Simulation summary

Calculations on MoTi₃CrN₅ (space group I4mm) with PET-OMat-S (machine-learned potential) (remark: not the ground state; without LO-TO splitting) yield a maximum zone-center phonon frequency (no LO-TO splitting) of 629 1/cm.
With rev-vdW-DF2, we obtain for Pb₂Ge₂SSe₇ (space group Cm) a ⟨d_NN⟩ (Pb site, 6-fold coordination) of 3.167 Å.
Calculations on Lu2Si2O7 (space group C2/m) (+2% biaxial strain in the (001) plane) with DFT (PBE) yield an average in-plane normal stress (+ tensile, − compressive) of 4.251 GPa.
With DFT-LDA, we obtain for an atomically thin sheet of Ge₂SeTe (+1.5% biaxial strain in its plane) (remark: doubtful) an electron effective mass of 0.19 m₀.
With DFT (PBEsol), we obtain for β-Ge3N4 (space group P63/m) (+0.5% biaxial strain in the (0001) plane) (remark: doubtful) a harmonic mean of the directional hole effective masses of 4.668 m₀.
Calculations on MoWS₄ (space group P6̄m2) (+5.4% shear strain between [1-100] and [0001]) with GW (G0W0@PBE) yield a theoretical band-gap energy of 1.3 eV. Experimentally, unstrained MoWS4 (alloy, P63/mmc) has a band gap of 1.4 eV (photoluminescence at ambient conditions).
Calculations on ZrSi₃O₈ (space group C2) with DFT (PBEsol) yield a mass per unit volume of 2.358 g/cc, an average nearest-neighbor distance ⟨d_NN⟩ of 1.649 Å, a length of lattice vector a of 7.452 Å, a cell length b of 7.618 Å, a c-axis lattice parameter of 7.528 Å and a lattice angle β of the conventional cell of 90.08 degrees.
With WC, we obtain for ferroselite (FeSe₂) (-1% biaxial strain in the (010) plane) (remark: without LO-TO splitting) a maximum zone-center phonon frequency (no LO-TO splitting) of 337 1/cm.